Calculated properties

At the DFT (LDA) level, Cu2P2Sn (P-3m1) shows an electronic density of states near the Fermi level (within about 0.2 eV) of 0.430 states/eV per atom.
According to TM, a (101) slab of Al3Cu2Rh (P4/mmm) (11.4 Å slab) (remark: doubtful: it includes the strain energy of another functional's geometry) has a surface energy per unit area of 2.01 J/m^2.
According to optB88-vdW, a (101) slab of RhRu4Ti5 (P4/mmm) (12.0 Å slab) has an electronic density of states near the Fermi level (within about 0.2 eV) of 0.720 states/eV per atom.
According to DFT-PBEsol, a neutral missing Co atom in Al2CoMn (Fm-3m) (relative to the pure elements, supercell of 32 atoms) has a defect formation energy of 2.03 eV.
At the PBEsol+DMFT level, a (010) slab of In2MnS6Zr2 (C2/m) (5.4 Å slab) (remark: not the ground state) shows a largest lasting magnetic moment of any d shell in the paramagnetic regime of 4.196 μ_B and a largest unscreened (instantaneous) d-shell local moment of 4.289 μ_B.
At the DFT (r2SCAN) level, a neutral Hf-on-Ti antisite defect in HfTi2Zn3 (P4/mmm) (relative to the pure elements, supercell of 24 atoms) shows a defect formation energy of 0.08 eV.
According to DFT (r2SCAN), Pd6TiY (Pmm2) has an electronic density of states near the Fermi level (within about 0.4 eV) of 0.461 states/eV per atom.
According to DFT-PBEsol, Ni substituting for Zn (site 4 of 5) in Sr2PtZn7 (C222) (1 in 21) has an electronic density of states near the Fermi level (within about 0.4 eV) of 0.485 states/eV per atom.
At the hybrid DFT (HSE06) level, a (010) film of TiNb3Ga2 (about 13 Å thick (on the ordered crystal's own axes), with Al for the outermost Ga) shows an electron work function of 4.52 eV.
According to N12, a substitutional Au impurity at the Co site (site 2 of 4) in Co8HfMg3 (P3m1) (1/24 substitution) has an electronic density of states near the Fermi level (within about 0.4 eV) of 1.185 states/eV per atom, a spin polarization near EF of -39.70 %, a total spin moment ms of the cell of 22.24 μ_B and a maximum local spin moment of 1.165 μ_B.
At the hybrid DFT (HSE06) level, the (11-20) surface of MgBeZnTe3 (P3m1) (4.2 Å film) shows a surface energy per unit area of 0.22 J/m^2.
According to SevenNet-0 (machine-learned potential), a substitutional Ge impurity at the Si site in RuSiTi (Pnma) (1/8 substitution) has a substitutional energy of 0.60 eV.
At the DFT-PBEsol level, a (11-20) slab of As2K5Rb (P3m1) (11.5 Å slab) shows an electron affinity χ of 2.30 eV.
According to vdW-DF2, RuIn3 (P42/mnm) (remark: doubtful: it includes the strain energy of another functional's geometry) has a formation enthalpy of 0.09 eV/atom.
According to DFT (r2SCAN), a substitutional Au impurity at the Pt site in AlCaPtSr (R3m) (doped with 14.3% gold) has an electronic density of states near the Fermi level (within about 0.4 eV) of 0.744 states/eV per atom.
At the DFT (LDA) level, a (001) slab of O4TiV (Pmma) (9.4 Å slab) shows an electron work function of 4.75 eV.
At the DFT (r2SCAN) level, a (11-20) slab of HgS3Zn2 (P3m1) (9.7 Å slab) shows an electron affinity χ of 4.20 eV.
At the EAM (force field) level, Co2Cu3Ni (P3m1) (remark: without LO-TO splitting) shows a maximum zone-center phonon frequency (no LO-TO splitting) of 293 cm⁻¹.
According to HISS, a (10-11) slab of Ag2SrTe2 (P-3m1) (10.6 Å slab) (remark: doubtful: it includes the strain energy of another functional's geometry) has a surface energy per unit area of 0.22 J/m^2.
According to MACE-MPA-0 (machine-learned potential), a (10-10) slab of Cu2In3Mg3Rh (P-62m) (13.1 Å slab) has a surface energy per unit area of 0.73 J/m^2.
According to r²SCAN-L, C3Ta2Ti2 (P-1) has an electronic density of states near the Fermi level (within about 0.4 eV) of 0.353 states/eV per atom.
At the DFT-PBEsol level, the (100) surface of Na2CdSnS4 (I-4) (6.4 Å film) shows a valence band maximum below the vacuum level of 6.01 eV.
At the hybrid DFT (HSE06) level, a (10-10) slab of CuNi3Y2 (P6_3/mmc) (4.4 Å slab) (remark: doubtful: it includes the strain energy of another functional's geometry) shows a surface energy per unit area of 1.21 J/m^2.
At the r²SCAN+D4 level, BaBi2F12 (P-1) (remark: doubtful) shows a harmonic mean of the directional hole effective masses of 7.837 m0.
At the rVV10 level, a neutral Al vacancy in TiAl2Cl8 (C2/c) (44-atom cell, from the pure elements) shows a defect formation energy of 0.69 eV.
At the r²SCAN+SOC level, the (001) surface of Ta3Nb8 (C2/m) (18.6 Å film) shows an electron work function of 3.78 eV.
According to mBEEF, a substitutional Cd impurity at the Al site in Al2NbRu (P4/mmm) (doped with 5% cadmium) has an electronic density of states near the Fermi level (within about 0.4 eV) of 0.562 states/eV per atom.
At the DFT-PBEsol level, wolframite indium orthotantalate (P2/c) shows a lattice constant a of 4.831 Å, a unit-cell edge length b of 5.796 Å, a unit cell dimension c of 5.159 Å, a D_calc of 8.272 g/cm^3, a mean distance to the closest neighbouring atom of 1.966 Å and a β angle of the conventional unit cell of 91.28 °. Experiment gives it a = 4.832 Å (powder XRD, on the paper's own axes).
According to DFT (r2SCAN), the (10-10) surface of ReO3 (P6/mmm) (12.3 Å film) has a surface energy per unit area of 1.06 J/m^2.
According to MACE-MPA-0 (machine-learned potential), a (001) slab of C2CrSc2 (C2/m) (16.5 Å slab) has a surface energy per unit area of 2.10 J/m^2.
At the DFT (r2SCAN) level, the neutral Ba self-interstitial in Ba3Bi4Li4 (C2/m) (33 atoms per supercell) shows a max. displacement of host atoms of 5.045 Å.
According to vdW-DF-cx, a neutral missing Ta atom in a sheet of NiPdTaTe3 (relative to the pure elements, supercell of 36 atoms) (remark: doubtful: it includes the strain energy of another functional's geometry) has a defect formation energy of 3.09 eV.